formula & space group & theory & calculated band gap [eV] & lab value \\
\hline
Bi$_2$Te$_2$BrCl & Pm, no. 6 & HSE06 hybrid DFT & 1.80 & - \\
Cu2CdO4 & Fd-3m & r2SCAN meta-GGA & 0.30 & - \\
RbK3Br4 & Pm-3m & r2SCAN meta-GGA & 4.98 & - \\
rubidium calcium arsenide (RbCaAs) & Pnma, no. 62 & HSE06 hybrid DFT & 2.27 & - \\
Mg2TiO4 & Pbam & HSE06 hybrid DFT & 4.24 & - \\
GeI$_3$ & R$\bar{3}$, no. 148 & HSE06 hybrid DFT & 0.20 & - \\
cesium nickel arsenide (Cs$_2$NiAs$_2$) & Cmcm, no. 63 & HSE06 hybrid DFT & 1.58 & - \\
thiospinel CuIr$_2$S$_4$ & - & GGA-PBE & 0.00 & CuIr2S4 (triclinic charge-ordered low-temperature phase, P-1): band gap = 0.15 eV (single crystal, infrared reflectance) \\
sodium palladium carbide (Na$_2$PdC$_2$) & P$\bar{3}$m1, no. 164 & DD-r²SCANH with spin-orbit coupling & 1.75 & smallest direct gap = 2.09 eV (powder, diffuse reflectance) \\
strontium manganese fluoride (SrMnF$_4$) & Cmc2$_1$, no. 36 & GGA-PBE & 2.39 & - \\
Rh2ZrAl & Fm-3m & r2SCAN meta-GGA & 0.00 & - \\
YRhIr & Imma & HSE06 hybrid DFT & 0.00 & - \\
Li$_2$Mg(CO$_3$)$_2$ & P$\bar{1}$, no. 2 & HSE06 hybrid DFT & 7.19 & - \\
chromium vanadium oxide (Cr$_2$VO$_7$) & P$\bar{1}$, no. 2 & r²SCAN+U & 1.91 & - \\
rubidium thorium oxide (Rb$_4$Th$_3$O$_8$) & R$\bar{3}$m, no. 166 & GGA-PBE & 3.07 & - \\
rubidium lanthanum bromide (Rb$_3$LaBr$_6$) & R3, no. 146 & an optimally tuned hybrid with spin-orbit coupling & 7.87 & - \\
NaSiON & Pca2$_1$, no. 29 & HSE06 hybrid DFT & 5.64 & - \\
NaLi$_2$AsO$_4$ & Pmn2$_1$, no. 31 & HSE06 hybrid DFT & 6.15 & - \\
KAgMoS4 & I-4 & HSE06 hybrid DFT & 2.00 & - \\
TlSe-type KInS2 & I4/mcm & HSE06 hybrid DFT & 3.27 & - \\
Sb$_2$SeS$_2$ & Pnma, no. 62 & DD-RSH-CAM with spin-orbit coupling & 1.58 & Sb2SeS2 (alloy, Pnma): band gap = 1.42 eV (film, optical transmission) \\
cerium iridium germanide (Ce$_2$Ir$_6$Ge) & R$\bar{3}$m, no. 166 & GGA-PBE & 0.00 & - \\
lithium thallium magnesium telluride (LiTlMgTe$_2$) & I$\bar{4}$m2, no. 119 & r2SCAN meta-GGA & 1.97 & - \\
silver cobalt chloride (Ag$_3$CoCl$_8$) & R$\bar{3}$, no. 148 & r²SCAN+U & 0.29 & - \\